Calculated properties

formula, space group, case, functional, remark, result, lab value
NbW2, Fd-3m, -, PBEsol, -, density of states within about 0.4 eV of the Fermi level 1.017 states/eV per atom, -
ε-InSe, P-6m2, "sheet, 2 layers", HSE06@PBE, -, calculated band gap 1.7 eV, "InSe (P-6m2): optical gap 1.9 eV (film, 2 layers, 300 K, photoluminescence)"
RhZn2Al6, P31m, "neutral Al vacancy (13-fold site), 27-atom cell, from the pure elements", r²SCAN+D3(BJ), -, formation energy 0.7 eV, -
MgSc2Co, P4/mmm, "(110) surface, 4.4 Å film", HISS, doubtful, work function 3.4 eV, -
NaPd3Ge2, Imma, "Pd-site Cu (site 2 of 2), 1 in 18", PBEsol, -, substitution energy 1.1 eV, -
WPt6In, P4/mmm, "neutral Pt-on-W antisite, 32-atom cell, from the pure elements", r²SCAN+SOC, doubtful: it includes the strain energy of another functional's geometry, formation energy 0.1 eV, -
PdNb2S6, C2/m, "S-site Cl (site 1 of 3), 8.33% Cl", r²SCAN+D3(BJ), -, density of states within about 0.4 eV of the Fermi level 0.211 states/eV per atom, -
AgCrTe2, R-3m, "(11-20) surface, 5.9 Å film", LDA, -, net magnetic moment 0.8 μB per atom, -